First-principles data

We ran hybrid DFT (HSE06) on YWO4 (Cmmm) (-3% equibiaxial strain in (001), other strain components zero) and found that its calculated VBM–CBM gap is 0.00 eV.
When CdAlSbSe (R3m) (-3% equibiaxial strain in (0001), other strain components zero) is calculated with evGW0@r2SCAN, the calculated VBM–CBM gap is 1.60 eV.
We ran PBEsol+D3(BJ) on KCdSbBr6 (P312) and found that its calculated VBM–CBM gap is 2.75 eV.
When KRbCdZn2Se4 (Cm) is calculated with DD-RSH-CAM+SOC, the calculated VBM–CBM gap is 2.85 eV.
We ran DFT (LDA) on stannite Cu2ZnSiTe4 (I-42m) (+1.5% uniaxial strain along [110]) (remark: doubtful: the gap is so narrow that the bands may be crossed or inverted) and found that its calculated VBM–CBM gap is 0.03 eV. Experimentally, unstrained Cu2ZnSiTe4 (tetragonal, I-42m) has a band gap of 1.47 eV.
When Co4P4Se3S (R3) is calculated with hybrid DFT (HSE06), the calculated VBM–CBM gap is 1.76 eV.
We ran DFT (r2SCAN) on PtCu (P4/nmm) (with the lattice vectors of PtAu) and found that its calculated VBM–CBM gap is 0.00 eV.
We ran hybrid DFT (HSE06) on RbZnBi (P-6m2) and found that its calculated VBM–CBM gap is 0.00 eV.
We ran WC on NaSbSe2 (R-3m) (+1.5% biaxial strain in the (11-20) plane, other dimensions held) and found that its calculated VBM–CBM gap is 0.51 eV. When unstrained NaSbSe2 (Fm-3m) is measured, the band gap is 1.3 eV (298 K, approximate).
When MgZnCd5Te7 (Cm) (external pressure of 1 GPa) is calculated with HSE12, the calculated VBM–CBM gap is 2.16 eV.
When ordered Sr2Zn0.5Cd0.5Bi2 (Cm) (+1.2% isotropic strain within the (001) plane) is calculated with DFT (LDA) (remark: doubtful: the gap is so narrow that the bands may be crossed or inverted), the calculated VBM–CBM gap is 0.09 eV.
We ran hybrid DFT (HSE06) on PbCdSSe (P63mc) and found that its calculated VBM–CBM gap is 1.92 eV.
We ran M05 on ordered NaBr0.75Cl0.25 (Pm-3m) and found that its calculated VBM–CBM gap is 6.95 eV.
We ran DFT (r2SCAN) on cubic perovskite RbMgCl3 (+0.5% isotropic strain within the (110) plane) and found that its calculated VBM–CBM gap is 5.12 eV.
We ran rev-vdW-DF2 on MnIr5 (P2/m) and found that its calculated VBM–CBM gap is 0.00 eV.
When Ti2HfNbC4 (P4mm) (with the lattice vectors of Ti2TaNbC4) is calculated with HISS, the calculated VBM–CBM gap is 0.00 eV.
We ran revTPSS on In2GaAlN4 (P-42m) (-3% biaxial strain in the (001) plane, other dimensions held) and found that its calculated VBM–CBM gap is 0.88 eV.
When 3R-MoTe2 (R3m) (at 6 GPa) is calculated with B1WC, the calculated VBM–CBM gap is 1.06 eV. In experiments on MoTe2 (2H, P63/mmc) at ambient pressure, the band gap is 0.88 eV (300 K, infrared measurement at ambient conditions).
When WMn2Pt (P4/mmm) is calculated with optB88-vdW, the calculated VBM–CBM gap is 0.00 eV.
When ordered Ga0.5Al0.5BN2 (Pm) (-1.5% isotropic strain within the (010) plane) is calculated with DSH, the calculated VBM–CBM gap is 6.09 eV.
We ran GFN1-xTB (tight binding) on TiZr2S2Se4 (C2/m) (+2.25% biaxial strain in the (010) plane, other dimensions held) (remark: doubtful: it relaxed to a cell whose proportions differ from the given one's by over 8%) and found that its calculated VBM–CBM gap is 0.00 eV.
When Ag2ZnTiTe4 (I-4) is calculated with DSH, the calculated VBM–CBM gap is 1.47 eV.
When Ti4IrCu (P4/mmm) is calculated with hybrid DFT (HSE06), the calculated VBM–CBM gap is 0.00 eV.
We ran HSE03 on SrLa2Ag (P4mm) and found that its calculated VBM–CBM gap is 0.00 eV.